Formula & Space group & System & Functional & Remark & Result & observed \\
\hline
ordered Mg$_{0.5}$Hg$_{0.5}$Se$_{0.25}$Te$_{0.75}$ & P3m1, No. 156 & at the lattice parameters of Cd$_{2}$Hg$_{2}$SeTe$_{3}$ & MACE-MPA-0 (machine-learned potential) & without LO-TO splitting & highest Γ-point phonon frequency 242 1/cm & - \\
LiNbO3-type magnesium metastannate & - & - & DFT (PBEsol) & - & cell volume per atom 11 Å3/atom & - \\
In2Al2P3As & Pmm2 & - & r2SCAN meta-GGA & - & a-axis lattice constant 4.046 angstrom; b lattice parameter 4.059 angstrom; c lattice constant 11.50 angstrom; ρ 3.969 g cm⁻³; average nearest-neighbor distance 2.459 angstrom & - \\
ordered Sr$_{0.25}$Ca$_{0.75}$S & Cmmm, No. 65 & - & vdW-DF-cx & - & cell volume per atom 24 Å3/atom & - \\
CaRh2P2 & I4/mmm & - & DFT-LDA & - & cell volume per atom 15 Å3/atom & - \\
TaV2MoO6 & R3 & at 7.5 GPa & DFT (PBEsol) & doubtful: it relaxed to a cell whose proportions differ from the given one's by over 8% & cell volume per atom 10 Å3/atom & - \\
WMoRu$_{3}$Ag$_{3}$ & Amm2, No. 38 & - & DFT (PBEsol) & - & B$_{0}$ 204 GPa & - \\
K$_{2}$CaCdSb$_{2}$ & P-4m2, No. 115 & - & r2SCAN meta-GGA & - & lowest zone-centre optic mode frequency (negative when imaginary) 72.27 1/cm & - \\
KLiTlTaSe$_{4}$ & I222, No. 23 & - & PET-OMAD-S+D3(BJ) (machine-learned potential) & - & lowest zone-centre optic mode frequency (negative when imaginary) 25.31 1/cm & - \\
MgCN$_{2}$ (magnesium cyanamide) & R-3m, No. 166 & biaxial ε$_{∥}$ = -1%, (11-20) plane & HSE06 hybrid DFT & - & calculated VBM–CBM gap 5.2 eV & - \\
ordered SiS$_{0.5}$TeSe$_{0.5}$ & Cm, No. 8 & - & HSE12s & - & calculated VBM–CBM gap 1.7 eV & - \\
2H-germanium & - & (11-20)-plane biaxial strain: +2.4%, cell clamped out of plane & Tersoff (force field) & - & lowest zone-centre optic mode frequency (negative when imaginary) 110.1 1/cm & - \\
LaLu$_{3}$O$_{6}$ & Pmn2$_{1}$, No. 31 & biaxial ε$_{∥}$ = -1%, (100) plane & r2SCANh & - & calculated min. direct gap 3.804 eV & - \\
HgIn$_{4}$As$_{4}$Se & R3m, No. 160 & - & DFT (PBEsol) & - & cell volume per atom 28 Å3/atom & - \\
Cu3Sn & P63/mmc & +2% biaxial strain in the (0001) plane, other dimensions held & DFT (PBEsol) & - & electronic density of states near the Fermi level (within about 0.2 eV) 0.292 states/eV per atom; total energy per atom referenced to zero strain 8.678 meV atom⁻¹; average in-plane stress (tensile positive) 4.749 GPa & - \\
ordered Cs$_{0.5}$Rb$_{0.5}$AuF$_{4}$ & Imm2, No. 44 & - & SG4 & - & formation energy per atom -1.7 eV per atom & - \\
Pt2Cu3Ag3 & Fmmm & - & r2SCAN+D3(BJ)-ATM+SOC & - & electronic density of states near the Fermi level (within about 0.4 eV) 0.356 states/eV per atom & - \\
TaVCSe2 & P3m1 & - & r2SCAN+D3(BJ) & - & ρ 8.362 g cm⁻³; average nearest-neighbor distance 2.310 angstrom; a-axis lattice constant 3.225 angstrom; c lattice constant 8.859 angstrom; average V-site bond length (3 nearest neighbors) 2.126 angstrom & - \\
AuCu$_{2}$PSe$_{4}$ & I-42m, No. 121 & at the lattice parameters of AgCu$_{2}$PSe$_{4}$ & r2SCANh & - & calculated VBM–CBM gap 0.7 eV & - \\
Ag$_{2}$ZnCl$_{4}$ & I-42m, No. 121 & - & DFT (PBEsol) & without LO-TO splitting & highest Γ-point phonon frequency 286 1/cm & - \\
antifluorite magnesium germanide & Fm-3m, No. 225 & - & MS0 & - & cell volume per atom 22 Å3/atom & - \\
HfCoNiGa & Imm2, No. 44 & - & DFT (PBEsol) & - & cell volume per atom 13 Å3/atom & - \\
Sn2GeSi5 & P-42m & +4.5% uniaxial strain along [110], other dimensions held & MN15-L & - & calculated VBM–CBM gap 0.3 eV & - \\
InGeTe3 & R-3 & - & rVV10 & - & c$_{44}$ 7.61 GPa; Poisson's ratio from the Hill-averaged bulk and shear moduli 0.299 & - \\
Ti3Ag & Pm-3n & - & PET-OMat-S (machine-learned potential) & - & cell volume per atom 17 Å3/atom & Ti3Ag (P4/mmm): volume 17.31 Å³/atom (diffraction) \\
B$_{2}$Al$_{4}$AsSb$_{5}$ & P3m1, No. 156 & - & vdW-DF3-opt1 & without LO-TO splitting & highest Γ-point phonon frequency 534 1/cm & - \\
W4MoC5 & P-6m2 & - & r2SCAN meta-GGA & - & phonon contribution to the basal-plane electrical resistivity at 300 K 11.40 micro-ohm cm; phonon contribution to the c-axis resistivity at 300 K 14.81 micro-ohm cm; dimensionless electron–phonon coupling λ$_{el}$-ph 0.163; electronic MFP λ$_{e}$ (T = 300 K) 23.41 nm & - \\
VAu3Cu2 & P4/mmm & on the lattice of VPd3Cu2 & WC & - & calculated VBM–CBM gap 0.0 eV & - \\
BiGaO$_{3}$ & Cm, No. 8 & - & r2SCAN+D3(BJ)-ATM & without LO-TO splitting & highest Γ-point phonon frequency 655 1/cm & - \\
Co$_{5}$Ir & C2/m, No. 12 & - & MACE-MPA-0 (machine-learned potential) & - & isotropic shear modulus μ (Hill approximation) 117.7 GPa; VRH-averaged elastic modulus E 299.4 GPa; Poisson's ratio from the Hill-averaged bulk and shear moduli 0.272; polycrystalline longitudinal elastic wave velocity v$_{l}$ 5.719 km/s; transverse acoustic velocity v$_{T}$ in polycrystalline form 3.199 km/s; θ$_{D}$ from elastic constants 466.7 K & - \\
GaAl$_{5}$P$_{5}$As & Cm, No. 8 & biaxial ε$_{∥}$ = -2%, (001) plane & DFT (PBEsol) & - & calculated VBM–CBM gap 1.0 eV & - \\
Cu$_{4}$Zn$_{3}$Al & I4/mmm, No. 139 & - & r2SCAN meta-GGA & without LO-TO splitting & highest Γ-point phonon frequency 295 1/cm & - \\